We ran rev-vdW-DF2 on a (110) slab of V3W3N4 (No. 99) (thickness t = 6.1 Å) and found that its work function is 4.19 eV.
When neutral V_{Ti} (site 2 of 2) in Ti3GeO8 (No. 65) (calculated in a cell of 24 atoms) is calculated with TM, the total spin moment ms of the cell is 3.961 μ_B and the maximum local spin moment is 0.701 μ_B.
When Hf5ZrN6 (No. 174) is calculated with r2SCAN meta-GGA, the D(E) averaged from about 0.4 eV below to about 0.4 eV above EF is 0.494 states/eV per atom and the formation energy referenced to the P-62m phases of ZrN and HfN is 8.109 meV/atom.
When a (100) slab of VZnGa2 (No. 119) (thickness t = 7.3 Å) is calculated with DFT (PBEsol) (remark: doubtful: the cells may be in different spin or electronic states, so their differences needn't come from the stated change), the D(E) averaged from about 0.2 eV below to about 0.2 eV above EF is 0.807 states/eV per atom.
When a (11-20) slab of ZrNbW2N4 (No. 187) (thickness t = 4.4 Å) is calculated with vdW-DF-cx, the work function is 3.62 eV.
We ran r2SCAN+D4 on a 2D sheet of GaSF (remark: doubtful) and found that its ionization energy is 7.37 eV.
When Ca2CdAuZn4 (No. 6) is calculated with DFT (PBEsol), the V/N is 19.5 Å³ per atom.
We ran PBEsol+DMFT on neutral Cr_{Si} in Nb2Cr3Si (No. 166) (calculated in a cell of 24 atoms) and found that its largest lasting magnetic moment of any d shell in the paramagnetic regime is 0.387 μ_B and its highest instantaneous on-site magnetic moment of the d electrons is 2.029 μ_B.
When ZrTi3N4H4 (No. 107) is calculated with DFT (PBEsol), the calculated band-gap energy is 0.00 eV.
When a (100) slab of YNi2SiP (No. 107) (thickness t = 7.7 Å) is calculated with MS-B86bl (remark: doubtful: it includes the strain energy of another functional's geometry), the surface energy γ is 1.75 J/m2.
We ran HSE06 hybrid DFT on CuGeAsTe (No. 160) and found that its D(E) averaged from about 0.4 eV below to about 0.4 eV above EF is 0.198 states/eV per atom.
When a (110) slab of TiCo2Si (No. 225) (thickness t = 4.0 Å) is calculated with DFT (PBEsol) (remark: doubtful), the net spin moment is 0.00 μB/atom.
When Cs2GeCl4Br2 (I4/mmm) is calculated with AM05, the E_form is -1.51 eV/atom.
We ran r2SCAN meta-GGA on Mg2CdHg5S8 (No. 121) and found that its hole effective mass mh* harmonically averaged over directions is 0.274 m₀ and its formation energy referenced to the P-4m2 phases of MgCd3S4 and MgHg3S4 is 1.276 meV/atom.
When a (10-11) slab of Y3Se2 (No. 167) (thickness t = 5.7 Å) is calculated with PET-OMat-S (machine-learned potential), the surface energy γ is 0.66 J/m2.
We ran r2SCAN meta-GGA on a neutral Ac vacancy in a sheet of Ac2SiBr2 (35-atom cell) (remark: doubtful) and found that its total spin moment ms of the cell is 1 μ_B.
When K3Mg2ZnAs3O12 (C2) is calculated with DFT (PBEsol), the average electron effective mass is 0.51 m₀.
When Ga_{Zn} in MgCdZnSe3 (No. 44) (1 out of 5) is calculated with MACE-MPA-0 (machine-learned potential), the substitution energy E_sub is 0.73 eV.
We ran DFT (PBEsol) on Sc6C2PSe3 (No. 2) and found that its D(E) averaged from about 0.4 eV below to about 0.4 eV above EF is 0.226 states/eV per atom.
We ran r2SCAN+SOC on CsZnAs (No. 187) and found that its E_form is -0.57 eV/atom.
When a (111) slab of La2NiGa6 (No. 225) (thickness t = 5.1 Å) is calculated with BEEF-vdW (remark: doubtful: it includes the strain energy of another functional's geometry), the surface energy γ is 1.05 J/m2.
When WReS2Te2 (No. 8) is calculated with vdW-DF-cx (remark: doubtful: it includes the strain energy of another functional's geometry), the E_form is -0.42 eV/atom.
When Pt12Co2Ni (No. 87) is calculated with DFT (PBEsol), the net spin moment is 0.49 μB/atom.
When a (010) slab of anticotunnite Mg2Si (thickness t = 10.4 Å) is calculated with DFT (PBEsol), the D(E) averaged from about 0.2 eV below to about 0.2 eV above EF is 0.285 states/eV per atom.
When a neutral N vacancy (next to 4 Hf, 1 Ti and 1 Zr) in Hf3Zr3Ti2N8 (Cm) (48-atom cell, from the pure elements) is calculated with HSE06 hybrid DFT (remark: doubtful: it includes the strain energy of another functional's geometry), the defect formation energy is 3.36 eV.
We ran HISS on the (110) surface of Sc3GaO (Cmcm) (9.5 Å film) (remark: doubtful: it includes the strain energy of another functional's geometry) and found that its surface energy γ is 1.39 J/m2.
We ran HSE06 hybrid DFT on neutral Ni_{Pt} in La3Pt2NiIn3 (No. 157) (calculated in a cell of 27 atoms) and found that its D(E) averaged from about 0.4 eV below to about 0.4 eV above EF is 0.552 states/eV per atom.
We ran r2SCAN+SOC on Hf_{Zr} in Zr6PtPd (No. 200) (1 out of 24) and found that its D(E) averaged from about 0.4 eV below to about 0.4 eV above EF is 1.051 states/eV per atom.
We ran r2SCAN meta-GGA on a (100) slab of Pt7SnSb2 (No. 139) (thickness t = 4.0 Å) (remark: doubtful) and found that its work function is 5.09 eV.
When Pt6Ni2Al (No. 12) is calculated with N12, the calculated band-gap energy is 0.00 eV.
We ran r2SCAN meta-GGA on Fe_{Ti} in CaTi2O4 (No. 63) (1 out of 12) and found that its D(E) averaged from about 0.4 eV below to about 0.4 eV above EF is 0.344 states/eV per atom, its spin polarization near EF is -32.95 %, its total spin moment ms of the cell is 2.006 μ_B and its maximum local spin moment is 3.389 μ_B.
When neutral V_{O} (site 2 of 2) in MgZn3O4 (No. 63) (calculated in a cell of 32 atoms) is calculated with r2SCAN meta-GGA, the calculated maximum bandgap in the neighbourhood of the Fermi energy is 2.421 eV and the calculated HOMO-LUMO energy gap ΔEHL is 2.421 eV. As measured, MgZn3O4 (alloy, P63mc) has a band gap of 3.83 eV (film, optical absorption).